Simulation summary

PBEsol predicts that magnesium metagermanate (R-3) (R-3 order with 62% unlike pairs) has a V/N of 10 A^3/atom. Experimentally, MgGeO3 (C2/c) has a volume of 10.88 Å³/atom (293 K, diffraction).

LDA gives CsNa2BiSe4 (I-42m) a V/N of 32 A^3/atom.

HSE06 predicts that W4Mo3 (R-3m) (-2.4% biaxial strain in the (0001) plane) has a V/N of 15 A^3/atom.

r2SCAN+D3(BJ) gives Si2H2Cl4 (P21/c) a V/N of 23 A^3/atom.

r2SCAN predicts that Mn5SeTe4 (I-4m2) (spins ferromagnetic) has a V/N of 31 A^3/atom.

PET-OMat-S (machine-learned potential) predicts that HfZrV2O8 (P422) has a V/N of 11 A^3/atom.

r2SCAN gives Ca2RuZnO6 (I4/m) a V/N of 11 A^3/atom.

r2SCAN predicts that CaCdZnSi2 (I-4m2) has a V/N of 20 A^3/atom.

PET-OMAD-S (machine-learned potential) predicts that Pd3Al (Pm-3m) has a V/N of 14 A^3/atom.

r2SCAN gives Au2Mg3 (R-3m) a V/N of 20 A^3/atom.

PET-OMat-S (machine-learned potential) predicts that Pt6Cu3AlIn2 (C2/m) has a V/N of 15 A^3/atom.

MACE-MPA-0 (machine-learned potential) gives CrNi6Pb (P4/mmm) a V/N of 12 A^3/atom.

HSE06 predicts that K2Sb2SSe3 (P1) (at 6 GPa) has a V/N of 25 A^3/atom.

PET-MAD-S 1.6 (machine-learned potential) gives Ag2HgGeSe2Te2 (P1) a V/N of 30 A^3/atom.

HSE06 gives RhC6N6H3 (P-31m) a V/N of 14 A^3/atom.

SevenNet-0 (machine-learned potential) gives NaDySSe (R3m) a V/N of 24 A^3/atom.

LDA gives Ga6As5Sb (P3m1) a V/N of 23 A^3/atom.

LDA gives manganese diselenide (P-3m1) a V/N of 18 A^3/atom. In the lab, MnSe2 (Pa-3) shows a volume of 22.02 Å³/atom (diffraction).

r2SCAN predicts that Lu6PdIn2 (P-62m) has a V/N of 26 A^3/atom.

MACE-MPA-0 (machine-learned potential) predicts that NaCl-type cerium nitride (-0.5% biaxial strain in the (111) plane) has a V/N of 16 A^3/atom. Measurements on unstrained CeN (Fm-3m) find a volume of 15.73 Å³/atom (diffraction).

HSE06 gives CeCu2Pb2 (I4/mmm) a V/N of 23 A^3/atom.

PET-OMat-S (machine-learned potential) predicts that CuCrTe2 (R-3m) has a V/N of 27 A^3/atom.

PBEsol+D3(BJ) gives Cd3Zn5Te8 (R3m) a V/N of 30 A^3/atom.

r2SCAN predicts that BaCo2F6 (P-31m) has a V/N of 16 A^3/atom.